First-principles data

DFT (PBE) predicts that Ru₄Ge₃C (space group R3) (+0.5% uniaxial strain along [0001]) has an average volume per atom of 13.9 A^3/atom.

r2SCAN meta-GGA predicts that YScO₃ (space group R3̄c) (at 3 GPa) has an average volume per atom of 12.3 A^3/atom.

PBE+D3(BJ) predicts that WS₂ (space group P6₃/mmc) has an average volume per atom of 17.4 A^3/atom. In the lab, WS2 (P63/mmc) shows a volume of 17.68 Å³/atom (diffraction).

DFT (PBEsol) gives ScPb₂TaS₆ (space group Fm3̄m) an average volume per atom of 22.7 A^3/atom.

DFT (PBEsol) gives Li₂HfMoO₆ (space group R3) an average volume per atom of 11.1 A^3/atom.

PBE+D3(BJ) predicts that beta-quartz GeO₂ has an average volume per atom of 16.6 A^3/atom. Experimentally, GeO2 (P42/mnm) has a volume of 9.23 Å³/atom (diffraction).

DFT (PBEsol) gives Ag3In4 (space group I4/mmm) an average volume per atom of 21.3 A^3/atom.

AM05 gives CoNi5O6 (space group P-3m1) (-1.2% biaxial strain in the (0001) plane) an average volume per atom of 8.7 A^3/atom.